When trigonal KBe<sub>6</sub>Se<sub>2</sub> (potassium beryllium selenide) (No. 147) is calculated with the learned potential PET-MAD, at its own relaxed structure and not DFT's, the volume after relaxation with a machine learning potential is 15.98 Å³ per atom, the MLFF-predicted E<sub>form</sub> after MLFF relaxation is -0.203 eV atom⁻¹ and the MLIP energy above competing phases (MLIP-relaxed structures) is 356 meV/atom.
When tetragonal GaCrIrO<sub>6</sub> (gallium chromium iridium oxide) (No. 102) is calculated with the learned potential PET-OMATPES, at its own relaxed structure and not DFT's, the volume after relaxation with a machine learning potential is 10.10 Å³ per atom, the MLFF-predicted E<sub>form</sub> after MLFF relaxation is -1.588 eV atom⁻¹ and the MLIP energy above competing phases (MLIP-relaxed structures) is 18 meV/atom.
We ran the learned potential PET-MAD, at its own relaxed structure and not DFT's on tetragonal KPd<sub>2</sub>H<sub>2</sub> (potassium palladium hydride) (No. 127) and found that its volume after relaxation with a machine learning potential is 17.29 Å³ per atom, its MLFF-predicted E<sub>form</sub> after MLFF relaxation is -0.136 eV atom⁻¹ and its MLIP energy above competing phases (MLIP-relaxed structures) is 119 meV/atom.
When orthorhombic KAu<sub>2</sub>Te<sub>2</sub> (potassium gold telluride) (No. 69) is calculated with the learned potential PET-MAD, at its own relaxed structure and not DFT's, the volume after relaxation with a machine learning potential is 33.57 Å³ per atom, the MLFF-predicted E<sub>form</sub> after MLFF relaxation is -0.425 eV atom⁻¹ and the MLIP energy above competing phases (MLIP-relaxed structures) is 83 meV/atom.
When Tl3Fe3Ga2O11 (P321) is calculated with the learned potential PET-OMATPES, at its own relaxed structure and not DFT's, the volume after relaxation with a machine learning potential is 14.47 Å³ per atom, the MLFF-predicted E<sub>form</sub> after MLFF relaxation is -1.286 eV atom⁻¹ and the MLIP energy above competing phases (MLIP-relaxed structures) is 112 meV/atom.
We ran the learned potential PET-OMATPES, at its own relaxed structure and not DFT's on monoclinic Co<sub>2</sub>Li<sub>2</sub>O<sub>11</sub>P<sub>3</sub> (No. 8) and found that its volume after relaxation with a machine learning potential is 10.25 Å³ per atom, its MLFF-predicted E<sub>form</sub> after MLFF relaxation is -2.142 eV atom⁻¹ and its MLIP energy above competing phases (MLIP-relaxed structures) is 28 meV/atom.
We ran the learned potential PET-MAD, at its own relaxed structure and not DFT's on monoclinic AsTa<sub>4</sub>Te<sub>5</sub> (No. 8) and found that its volume after relaxation with a machine learning potential is 26.92 Å³ per atom, its MLFF-predicted E<sub>form</sub> after MLFF relaxation is -0.423 eV atom⁻¹ and its MLIP energy above competing phases (MLIP-relaxed structures) is 46 meV/atom.
We ran the learned potential PET-MAD, at its own relaxed structure and not DFT's on rhombohedral Pt<sub>4</sub>Be<sub>3</sub>Te (platinum beryllium telluride) (No. 166) and found that its volume after relaxation with a machine learning potential is 14.19 Å³ per atom, its MLFF-predicted E<sub>form</sub> after MLFF relaxation is -0.560 eV atom⁻¹ and its MLIP energy above competing phases (MLIP-relaxed structures) is 140 meV/atom.
Experimentally, FeVO4 (P-1) has a formation enthalpy of -277.72 kcal/mol (298 K). Experimentally, FeVO4 (Cmcm) has a volume of 11.86 Å³/atom (diffraction). We ran the learned potential PET-OMATPES, at its own relaxed structure and not DFT's on tetragonal FeVO<sub>4</sub> (iron vanadium oxide) (No. 109) and found that its volume after relaxation with a machine learning potential is 9.33 Å³ per atom, its MLFF-predicted E<sub>form</sub> after MLFF relaxation is -2.074 eV atom⁻¹ and its MLIP energy above competing phases (MLIP-relaxed structures) is -50 meV/atom.
When rhombohedral ScMoO<sub>3</sub> (scandium molybdenum oxide) (No. 148) is calculated with the learned potential PET-MAD, at its own relaxed structure and not DFT's, the volume after relaxation with a machine learning potential is 11.33 Å³ per atom, the MLFF-predicted E<sub>form</sub> after MLFF relaxation is -2.673 eV atom⁻¹ and the MLIP energy above competing phases (MLIP-relaxed structures) is 216 meV/atom.
When Rh5Pd2As2 (Cmcm) is calculated with the learned potential PET-MAD, at its own relaxed structure and not DFT's, the volume after relaxation with a machine learning potential is 15.12 Å³ per atom, the MLFF-predicted E<sub>form</sub> after MLFF relaxation is -0.260 eV atom⁻¹ and the MLIP energy above competing phases (MLIP-relaxed structures) is 83 meV/atom.
When rhombohedral LaMg<sub>2</sub>OsO<sub>6</sub> (lanthanum magnesium osmium oxide) (No. 148) is calculated with the learned potential PET-MAD, at its own relaxed structure and not DFT's, the volume after relaxation with a machine learning potential is 13.14 Å³ per atom, the MLFF-predicted E<sub>form</sub> after MLFF relaxation is -2.426 eV atom⁻¹ and the MLIP energy above competing phases (MLIP-relaxed structures) is 149 meV/atom.
We ran the learned potential PET-OMat, at its own relaxed structure and not DFT's on Li3SmIn4 (#229) and found that its volume after relaxation with a machine learning potential is 23.36 Å³ per atom, its MLFF-predicted E<sub>form</sub> after MLFF relaxation is -0.318 eV atom⁻¹ and its MLIP energy above competing phases (MLIP-relaxed structures) is 76 meV/atom.
When Cs3UAs2 (Ibam) is calculated with the learned potential PET-OMATPES, at its own relaxed structure and not DFT's, the volume after relaxation with a machine learning potential is 45.41 Å³ per atom, the MLFF-predicted E<sub>form</sub> after MLFF relaxation is -0.646 eV atom⁻¹ and the MLIP energy above competing phases (MLIP-relaxed structures) is 16 meV/atom.
We ran the learned potential PET-MAD, at its own relaxed structure and not DFT's on tetragonal CsIr<sub>4</sub>Si<sub>4</sub> (cesium iridium silicide) (No. 87) and found that its volume after relaxation with a machine learning potential is 17.74 Å³ per atom, its MLFF-predicted E<sub>form</sub> after MLFF relaxation is -0.553 eV atom⁻¹ and its MLIP energy above competing phases (MLIP-relaxed structures) is 108 meV/atom.
We ran the learned potential PET-MAD, at its own relaxed structure and not DFT's on monoclinic Tl<sub>2</sub>Cu<sub>9</sub>S<sub>8</sub> (thallium copper sulfide) (No. 8) and found that its volume after relaxation with a machine learning potential is 18.28 Å³ per atom, its MLFF-predicted E<sub>form</sub> after MLFF relaxation is -0.241 eV atom⁻¹ and its MLIP energy above competing phases (MLIP-relaxed structures) is 67 meV/atom.
When orthorhombic intermetallic Th<sub>4</sub>Ni<sub>3</sub>Ir (No. 31) is calculated with the learned potential PET-OMATPES, at its own relaxed structure and not DFT's, the volume after relaxation with a machine learning potential is 22.05 Å³ per atom, the MLFF-predicted E<sub>form</sub> after MLFF relaxation is -0.570 eV atom⁻¹ and the MLIP energy above competing phases (MLIP-relaxed structures) is 15 meV/atom.
When tetragonal MnFeCoAs (manganese iron cobalt arsenide) (No. 129) is calculated with the learned potential PET-OMATPES, at its own relaxed structure and not DFT's, the volume after relaxation with a machine learning potential is 11.54 Å³ per atom, the MLFF-predicted E<sub>form</sub> after MLFF relaxation is -0.099 eV atom⁻¹ and the MLIP energy above competing phases (MLIP-relaxed structures) is 280 meV/atom.
We ran the learned potential PET-MAD, at its own relaxed structure and not DFT's on BeBC (P-3m1) and found that its volume after relaxation with a machine learning potential is 6.50 Å³ per atom, its MLFF-predicted E<sub>form</sub> after MLFF relaxation is 0.054 eV atom⁻¹ and its MLIP energy above competing phases (MLIP-relaxed structures) is 249 meV/atom.
We ran the learned potential PET-MAD, at its own relaxed structure and not DFT's on rhombohedral intermetallic Pt<sub>6</sub>Cu<sub>2</sub>Al<sub>7</sub> (No. 148) and found that its volume after relaxation with a machine learning potential is 15.80 Å³ per atom, its MLFF-predicted E<sub>form</sub> after MLFF relaxation is -0.884 eV atom⁻¹ and its MLIP energy above competing phases (MLIP-relaxed structures) is 64 meV/atom.
When tetragonal intermetallic MnInPb (No. 129) is calculated with the learned potential PET-OMATPES, at its own relaxed structure and not DFT's, the volume after relaxation with a machine learning potential is 24.13 Å³ per atom, the MLFF-predicted E<sub>form</sub> after MLFF relaxation is -0.021 eV atom⁻¹ and the MLIP energy above competing phases (MLIP-relaxed structures) is 55 meV/atom.
We ran the learned potential PET-OMATPES, at its own relaxed structure and not DFT's on monoclinic Ca<sub>7</sub>Cr<sub>2</sub>O<sub>10</sub> (calcium chromium oxide) (No. 12) and found that its volume after relaxation with a machine learning potential is 12.98 Å³ per atom, its MLFF-predicted E<sub>form</sub> after MLFF relaxation is -2.881 eV atom⁻¹ and its MLIP energy above competing phases (MLIP-relaxed structures) is 142 meV/atom.
When ThAuAl (F-43m) is calculated with the learned potential PET-MAD, at its own relaxed structure and not DFT's, the volume after relaxation with a machine learning potential is 25.44 Å³ per atom, the MLFF-predicted E<sub>form</sub> after MLFF relaxation is -0.628 eV atom⁻¹ and the MLIP energy above competing phases (MLIP-relaxed structures) is 119 meV/atom.
When triclinic Co<sub>3</sub>H<sub>4</sub>O<sub>10</sub>Pt<sub>2</sub> (No. 2) is calculated with the learned potential PET-OMATPES, at its own relaxed structure and not DFT's, the volume after relaxation with a machine learning potential is 9.24 Å³ per atom, the MLFF-predicted E<sub>form</sub> after MLFF relaxation is -0.972 eV atom⁻¹ and the MLIP energy above competing phases (MLIP-relaxed structures) is 54 meV/atom.
When K6Fe2Ge5As7 (P3m1) is calculated with the learned potential PET-OMATPES, at its own relaxed structure and not DFT's, the volume after relaxation with a machine learning potential is 25.67 Å³ per atom, the MLFF-predicted E<sub>form</sub> after MLFF relaxation is -0.385 eV atom⁻¹ and the MLIP energy above competing phases (MLIP-relaxed structures) is 66 meV/atom.
We ran the learned potential PET-OMATPES, at its own relaxed structure and not DFT's on monoclinic Cs<sub>2</sub>LiMnF<sub>6</sub> (cesium lithium manganese fluoride) (No. 5) and found that its volume after relaxation with a machine learning potential is 17.44 Å³ per atom, its MLFF-predicted E<sub>form</sub> after MLFF relaxation is -3.002 eV atom⁻¹ and its MLIP energy above competing phases (MLIP-relaxed structures) is 77 meV/atom.
We ran the learned potential PET-MAD, at its own relaxed structure and not DFT's on monoclinic Ga<sub>2</sub>Mg<sub>3</sub>O<sub>12</sub>Te<sub>2</sub> (No. 5) and found that its volume after relaxation with a machine learning potential is 11.35 Å³ per atom, its MLFF-predicted E<sub>form</sub> after MLFF relaxation is -1.902 eV atom⁻¹ and its MLIP energy above competing phases (MLIP-relaxed structures) is 100 meV/atom.
We ran the learned potential PET-OMATPES, at its own relaxed structure and not DFT's on rhombohedral CuPaPuO<sub>5</sub> (copper protactinium plutonium oxide) (No. 160) and found that its volume after relaxation with a machine learning potential is 15.37 Å³ per atom, its MLFF-predicted E<sub>form</sub> after MLFF relaxation is -2.913 eV atom⁻¹ and its MLIP energy above competing phases (MLIP-relaxed structures) is 231 meV/atom.
We ran the learned potential PET-MAD, at its own relaxed structure and not DFT's on ThPaHf3P5 (#186) and found that its volume after relaxation with a machine learning potential is 20.10 Å³ per atom, its MLFF-predicted E<sub>form</sub> after MLFF relaxation is -1.486 eV atom⁻¹ and its MLIP energy above competing phases (MLIP-relaxed structures) is 65 meV/atom.
When tetragonal intermetallic Ba<sub>4</sub>Pt<sub>2</sub>Sn (No. 122) is calculated with the learned potential PET-MAD, at its own relaxed structure and not DFT's, the volume after relaxation with a machine learning potential is 35.11 Å³ per atom, the MLFF-predicted E<sub>form</sub> after MLFF relaxation is -0.749 eV atom⁻¹ and the MLIP energy above competing phases (MLIP-relaxed structures) is 126 meV/atom.
When LaBiMg2O6 (C2/m) is calculated with the learned potential PET-MAD, at its own relaxed structure and not DFT's, the volume after relaxation with a machine learning potential is 14.39 Å³ per atom, the MLFF-predicted E<sub>form</sub> after MLFF relaxation is -2.404 eV atom⁻¹ and the MLIP energy above competing phases (MLIP-relaxed structures) is 95 meV/atom.
We ran the learned potential PET-OMATPES, at its own relaxed structure and not DFT's on TlAgCoWO6 (P3) and found that its volume after relaxation with a machine learning potential is 12.21 Å³ per atom, its MLFF-predicted E<sub>form</sub> after MLFF relaxation is -1.265 eV atom⁻¹ and its MLIP energy above competing phases (MLIP-relaxed structures) is 215 meV/atom.